ScRh3Co3P4 (Pm) by PBEsol → density of electronic states g(E) within roughly 0.4 eV on either side of the Fermi level 0.589 states/eV per atom
orthorhombic WVO$_4$ (Cmmm, no. 65) by PBE → E$_f$ -2.15 eV atom⁻¹
rhombohedral In$_4$Al$_3$P$_3$As$_4$ (R3m, no. 160) by PET-OMat-S (machine-learned potential) → elastic constant C$_{44}$ 28.91 GPa
Cu3Au-type TaIr$_3$ by PET-OMAD-S (machine-learned potential) → v$_L$ (polycrystal) 5.269 km/s, transverse sound velocity v$_t$ of the polycrystalline aggregate 3.091 km/s, Debye temperature from elastic constants 417.1 K
CuAu-ordered GaAs$_{0.5}$Sb$_{0.5}$ by RPBE → cell volume per atom 28.2 Å^3/atom
GeS (Pnma), on the lattice of GeSe by rev-vdW-DF2 → arithmetic mean of the Voigt and Reuss shear moduli 11.40 GPa, Young's modulus (Voigt–Reuss–Hill average) 25.74 GPa, Hill-averaged Poisson ratio 0.129
trigonal Ag$_3$Bi$_2$AsSe$_6$ (P$\bar{3}$m1, no. 164) by PBE → E$_f$ -0.19 eV atom⁻¹
rhombohedral HfTaC$_2$ (R$\bar{3}$m, no. 166) by PBEsol (remark: doubtful) → cell parameter along the c axis 15.72 Å
cubic K$_3$LaCl$_6$ (Fm$\bar{3}$m, no. 225) by r2SCAN → E$_f$ -2.34 eV atom⁻¹
Hf2TiVO8 (Cm), +2.4% biaxial strain in the (001) plane by MACE-MPA-0+D3(BJ) (machine-learned potential) → strain energy E$_s$ 10.71 meV atom⁻¹, mean biaxial stress (tension positive) 4.992 GPa
B4N3P (Cm), +1.2% shear strain between [010] and [100] by TPSS → calculated electronic band gap 1.50 eV
monoclinic HfSi$_5$N$_8$ (Pm, no. 6) by MACE-MPA-0 (machine-learned potential) (remark: without LO-TO splitting) → top zone-centre optical mode 985 cm^-1
trigonal TiVC (P3m1, no. 156) by PBEsol → volumetric mass density 5.304 g/cm3, ⟨d$_{NN}$⟩ 2.043 Å, a 2.931 Å, cell parameter along the c axis 4.662 Å, average distance from the V site to its 3 nearest neighbors 2.014 Å
monoclinic Hf$_2$N$_2$O (Cm, no. 8), +6.75% shear strain between [010] and [100] by PBE → average electron effective mass 1.19 m0
rhombohedral NiAg (R$\bar{3}$m, no. 166), +1.5% uniaxial strain along [0001], other dimensions held by MS2 → calculated electronic band gap 0.00 eV
tetragonal CaAl$_2$ (I4/mmm, no. 139) by LAK → cell volume per atom 21.9 Å^3/atom [experiment: CaAl2 (Fd-3m): volume 21.49 Å³/atom (diffraction)]